Within AM05, Al2AuPt (No. 225) is found to have a density of states within about 0.2 eV of the Fermi level of 0.254 states/eV per atom and a mean Fermi velocity of 11.23 10⁵ m/s.

Within PET-OMAD-S (machine-learned potential), Hf2Zr4B3C (C2) is found to have a bulk modulus of 121 GPa.

Within HSE06 hybrid DFT, GeMoSi (No. 153) (under an applied pressure of 3 GPa) is found to have a lattice constant a of 4.650 Å, a lattice constant c of 6.627 Å, a density of 7.894 g/cm³, a mean distance to the nearest neighbour of 2.580 Å, a shortest distance from Si to its first shell of neighbours of 2.579 Å and a longest distance from Si to its first shell of neighbours of 2.697 Å.

When unstrained ZnGeN2 (Pna21) is measured, the volume is 11.40 Å³/atom (diffraction). orthorhombic ZnGeN2 (Pna21) (+0.75% biaxial strain in the (001) plane) was studied in MACE-MPA-0 (machine-learned potential), where its volume equals 12.0 Å³/atom.

Within r2SCAN meta-GGA, AuLaO2 (No. 166) (ε_biax = +1.5% in the (0001) plane) is found to have a lowest optical phonon at the zone centre (negative if imaginary) of 80.12 cm⁻¹.

Ni5Ta (No. 189) was studied in r2SCAN meta-GGA, where its lowest optical phonon at the zone centre (negative if imaginary) equals 139.4 cm⁻¹.

Within HSE06 hybrid DFT, BaCa2OP2Sr (No. 107) (remark: without LO-TO splitting) is found to have a highest zone-center phonon frequency of 380 cm-1.

Within r2SCAN meta-GGA, HfO6PbSc2 (No. 146) is found to have a mean electron effective mass of 1.09 m_e.

AsS3Zn (No. 12) (ε_biax = +0.5% in the (001) plane) was studied in rVV10 (remark: without LO-TO splitting), where its highest zone-center phonon frequency equals 380 cm-1.

Measurements on CdGa2O4 (Fd-3m) find a band gap of 3.5 eV (powder, diffuse reflectance). cadmium gallate spinel was studied in r²SCAN+D3(BJ), where its calculated band gap equals 2.40 eV.

ScAgF4 (P4/mmm) was studied in rev-vdW-DF2, where its volume equals 12.9 Å³/atom.

Experimentally, Pt (Fm-3m) has a volume of 15.08 Å³/atom (diffraction). Within GFN1-xTB (tight binding), Pt (Fm-3m) is found to have a volume of 17.3 Å³/atom.